Mg₂MnSe₃ [C2/m] by PET-OMat-S (machine-learned potential) -> bulk elastic modulus 65 GPa
VSnTe₄, two-dimensional crystal by PBE (remark: doubtful) -> density of states within about 0.2 eV of the Fermi energy 0.461 states/eV per atom
LiCa₄GaAs₄ [Cm] by PET-OMat-S (machine-learned potential) -> cell volume per atom 24.6 A^3/atom
ZrSnN2Cl2, sheet, -1% biaxial strain in its plane by HSE06@PBE -> calculated band gap 2.66 eV
Co₂ZrSi₂ [I4/mmm], ε_[001] = +1.5%, uniaxial by PET-OMAD-S (machine-learned potential) -> strain energy 2.204 meV atom⁻¹, longitudinal stress in uniaxial tension (+) or compression (−) 3.621 GPa
MgHgSeTe [R3m] by PBEsol -> calculated band gap 0.23 eV
TiNbS₃Se [P3m1] by PBE+D3(BJ) -> density 4.568 g/cm3, avg. NN distance rNN 2.464 Å, cell length a 3.336 Å, unit cell dimension c 11.91 Å, Nb-site bond length averaged over the 6 nearest neighbours 2.473 Å
ordered In₀.₂₅Ga₀.₇₅P₀.₇₅As₀.₂₅ [Cm] by MACE-MPA-0 (machine-learned potential) -> cell volume per atom 22.9 A^3/atom
ordered Cd₀.₅Hg₀.₅S₀.₅Se₀.₅ [R3m], ε_[0001] = +1.6%, uniaxial by Stillinger-Weber (force field) -> cell volume per atom 26.6 A^3/atom
rock salt LiCl [Fm3̄m], +2.4% biaxial strain parallel to (110) by PBEsol -> cell volume per atom 16.8 A^3/atom [measured: unstrained LiCl (Fm-3m): volume = 17.00 Å³/atom (diffraction)]
Si₂Sb₂O [I4/mmm], lattice parameters set to Si₂As₂O values by PBE+D3 -> density of states within about 0.2 eV of the Fermi energy 0.265 states/eV per atom
Ge₅C₇ [Cm], -2.25% biaxial strain parallel to (010) by PET-OMAD-S (machine-learned potential) -> cell volume per atom 11.9 A^3/atom
Ge₂SnTiO₆ [P4/mmm] by PBE -> frequency of the lowest Γ-point optical mode (negative values denote imaginary frequencies) -239.0 cm-1, orientationally averaged electronic relative permittivity εr,∞ 8.330
CrTaAs₂Cl₂ [P6̄m2] by LDA -> density of states within about 0.4 eV of the Fermi energy 0.393 states/eV per atom
PbSe, two-dimensional crystal by LAK -> ionization potential 4.75 eV
Lu3NTe3 [P-62m] by r²SCAN (remark: doubtful: the gap is so narrow that the bands may be inverted) -> average electron effective mass 0.24 m_0